| crystal | symmetry | system | functional | remark | result | measured |
|---|---|---|---|---|---|---|
| ordered AlAs₀.₂₅P₀.₂₅Sb₀.₅ | Fmm2 | - | PW91 | doubtful | electron effective mass 0.25 m₀ | - |
| RuTiAl₂ | Fm3̄m | at the lattice parameters of RuNiAl₂ | PBE | - | average DOS within approximately ±0.2 eV of the Fermi level 0.921 states/eV per atom; Fermi-surface average of vF 2.664 10⁵ m/s; spin polarisation of the electronic states near the Fermi level 60.15 %; maximum site-projected spin moment 0.319 μ_B | - |
| vacancy-ordered double perovskite Cs₂TeCl₆ | - | - | HSE06 | - | calculated VBM–CBM gap 3.59 eV | optical gap = 3.15 eV (powder, 300 K, UV-vis absorption) |
| KMnHfF₇ | Cmcm | - | r2SCAN | - | net magnetic moment μ 0.50 μB/atom | - |
| ordered In₀.₃₇₅Ga₀.₃₇₅Al₀.₂₅P | P3m1 | - | HSE06@PBE | - | calculated minimum direct band gap 1.542 eV | - |
| Ga₃As₂Sb | P3m1 | at the lattice parameters of In₃As₂Sb | PBEsol+D3(BJ) | doubtful | average DOS within approximately ±0.2 eV of the Fermi level 0.064 states/eV per atom | - |
| HfNbO₄ | P4/mmm | - | MACE-MPA-0 (machine-learned potential) | without LO-TO splitting | ω_max(Γ) 625 cm-1 | - |
| beta-K₂Hg₃Ge₂S₈ | - | - | PBEsol | - | unit-cell parameter a 9.641 angstrom; cell parameter along the b axis 8.325 angstrom; lattice constant c 9.657 angstrom; density ρ 4.648 g/cm^3; mean nearest-neighbor separation 2.384 angstrom; ∠(a, c) of the conventional cell 94.35 ° | a = 9.595, b = 8.361, c = 9.664 Å (single crystal, 293 K, single-crystal X-ray diffraction, on the paper's own axes); K2Hg3Ge2S8 (α, orthorhombic, Aea2): density = 4.674 g/cm³ (from X-ray cell) |
| ordered MgGe₀.₅Si₀.₅As₂ | I4̄ | at 10 gigapascals | PBE | - | calculated VBM–CBM gap 0.00 eV | - |
| InAl₂ | P3̄m1 | - | PBEsol | - | min. optical phonon freq. at Γ (imag. as negative) 36.02 cm-1 | - |
| YBaCuFeO₅ | P4mm | -1.2% biaxial strain parallel to (001) | CHGNet 0.3.0 (machine-learned potential) | - | volume per atom 13.6 Å³/atom | - |
| CuZn₄O₅ | R3m | - | PBE | - | density ρ 5.485 g/cm^3; mean nearest-neighbor separation 1.990 angstrom; unit-cell parameter a 3.263 angstrom; lattice constant c 39.90 angstrom; average nearest-neighbor distance at the 4-coordinate Cu site 1.989 angstrom | - |
| Pd5CuSn2 | Pmm2 | - | PET-OMat-S (machine-learned potential) | without LO-TO splitting | ω_max(Γ) 198 cm-1 | - |
| NiBi | P6₃/mmc | at the lattice parameters of NiSb | PBEsol | - | average DOS within approximately ±0.2 eV of the Fermi level 0.522 states/eV per atom; Fermi-surface average of vF 6.998 10⁵ m/s; maximum site-projected spin moment 0.000 μ_B | - |
| Pd | - | - | PBE | - | average DOS within approximately ±0.2 eV of the Fermi level 2.243 states/eV per atom; Fermi-surface average of vF 2.797 10⁵ m/s; Hill shear modulus 43.78 GPa; VRH Young's modulus 121.0 GPa; C11 203.0 GPa; C12 153.7 GPa | shear modulus = 43 GPa (polycrystal, coarse-grained, fully dense), Young's modulus = 113 GPa (291 K), C11 = 227.1 GPa (single crystal, 300 K), C12 = 176.1 GPa (fcc) |
| LaBiAl₂O₆ | P3̄m1 | - | r2SCAN | - | volume per atom 13.2 Å³/atom | - |
| ordered HfS₁.₅Te₀.₅ | P3m1 | at the lattice parameters of Mo₂S₃Te | PBEsol | - | average DOS within approximately ±0.2 eV of the Fermi level 0.657 states/eV per atom | - |
| Cs2Pb2Cl3I3 | P-4m2 | at 1.5 GPa | PBE | - | relative change in volume ΔV/V0 -7.282 % | - |
| HfWN | Cm | - | r2SCAN | - | volume per atom 13.4 Å³/atom | - |
| AgAlO₂ | R3m | - | HSE06@PBE | - | calculated VBM–CBM gap 2.34 eV | AgAlO2 (Pna21): band gap = 2.83 eV |
| Na₄AsBr | I4/mmm | -1% biaxial strain parallel to (001) | SCAN | - | min. optical phonon freq. at Γ (imag. as negative) 21.38 cm-1 | - |
| BiSb5Se2Te7 | - | sheet | HSE06 | - | calculated minimum direct band gap 1.213 eV | - |
| ordered W₀.₃₇₅Mo₀.₆₂₅N | P6̄m2 | at 2 gigapascals | r2SCAN | - | unit-cell parameter a 2.841 angstrom; lattice constant c 22.96 angstrom; density ρ 11.83 g/cm^3; mean nearest-neighbor separation 2.155 angstrom; min. W–1NN distance 2.137 angstrom; longest W–neighbour distance in the first coordination sphere 2.255 angstrom | - |
| InGa₅P₆ | P3m1 | - | PBE0@PBE | - | calculated minimum direct band gap 2.391 eV | - |